Calculated properties

Q: What does DFT (LDA) give for ordered W₀.₅Mo₀.₅S₁.₅Se₀.₅ (#156) (+2.4% biaxial strain parallel to (0001))?
A: The hole conductivity effective mass (directional harmonic mean) is 0.639 m₀.

Task: estimate the DFT-PBEsol result for theta-alumina (-1.5% biaxial strain parallel to (001)).
Answer: atomic volume 9 Å³ per atom
Measurements on unstrained Al2O3 (C2/m) find a volume of 9.37 Å³/atom (diffraction).

Q: What does DFT-PBE give for ordered Sb₀.₅P₀.₅AsGa (#44)?
A: The formation energy per atom is 0.0 eV per atom.

Q: What does DFT-PBEsol give for HfRu₃Nb₂N₆ (#156) (remark: doubtful)?
A: The formation energy per atom is -0.4 eV per atom.

Task: estimate the DFT-PBEsol result for zirconium monogermanide (#225).
Answer: D(E) averaged from about 0.2 eV below to about 0.2 eV above EF 0.248 states/eV per atom, mean magnitude of the group velocity on the Fermi surface 4.717 10⁵ m/s, G_Hill 52.71 GPa, polycrystalline Young's modulus (Hill) 138.6 GPa, single-crystal elastic constant C11 298.4 GPa and single-crystal elastic constant C12 37.33 GPa

Q: What does PBE+U give for SnFe3Mn4O12 (Im-3)?
A: The largest on-site spin moment is 4.250 μ_B.

Task: estimate the PBE+D3(BJ) result for CuSbPCl (#156) (-0.75% biaxial strain parallel to (0001)).
Answer: atomic volume 20 Å³ per atom

Q: What does PET-MAD-S 1.6 (machine-learned potential) give for Cs₂AuSbCl₆ (#123)?
A: The formation energy per atom is -1.4 eV per atom.

Task: estimate the PET-OMAD-S (machine-learned potential) result for TaVN₂ (#187).
Answer: atomic volume 10 Å³ per atom

Task: estimate the SCAN result for ordered Mg₀.₅Zn₀.₅O (#156) (remark: doubtful: it includes the strain energy of another functional's geometry).
Answer: energy relative to the Pmmn phase 0.33 meV/atom

Task: estimate the DFT-PBE result for Sc₂HfCoB₄ (#12).
Answer: lattice constant a 5.897 Å, b-axis lattice constant 12.19 Å, c 5.888 Å and β (conventional cell) 105.7 degrees

Q: What does DFT-PBE give for TaNb₂C₃ (#65)?
A: The theoretical bandgap is 0.0 eV.

Task: estimate the DFT-PBEsol result for ordered Ga₀.₅Al₀.₅N (#160) (+3% biaxial strain parallel to (112̄0), zero out-of-plane strain).
Answer: avg. NN distance rNN 1.943 Å, minimum first-shell coordination distance d_min of N 1.935 Å and d_max from N to its first coordination shell 2.008 Å

Q: What does MACE-MPA-0 (machine-learned potential) give for Co2PdPt (P21/m)?
A: The lowest ω_opt(Γ) (< 0 if imaginary) is 67.74 1/cm.

Q: What does WC give for TaHf₇Si₈ (#47) (remark: doubtful: it includes the strain energy of another functional's geometry)?
A: The formation energy per atom is -0.5 eV per atom.

Task: estimate the PET-OMat-S (machine-learned potential) result for cubic aluminum antimonide (P = 4.5 GPa) (remark: without LO-TO splitting).
Answer: highest-frequency Γ mode without LO–TO splitting 332 1/cm
Experiment gives AlSb (F-43m) at ambient pressure a highest zone-centre phonon of 319 cm⁻¹ (infrared reststrahlen reflectivity).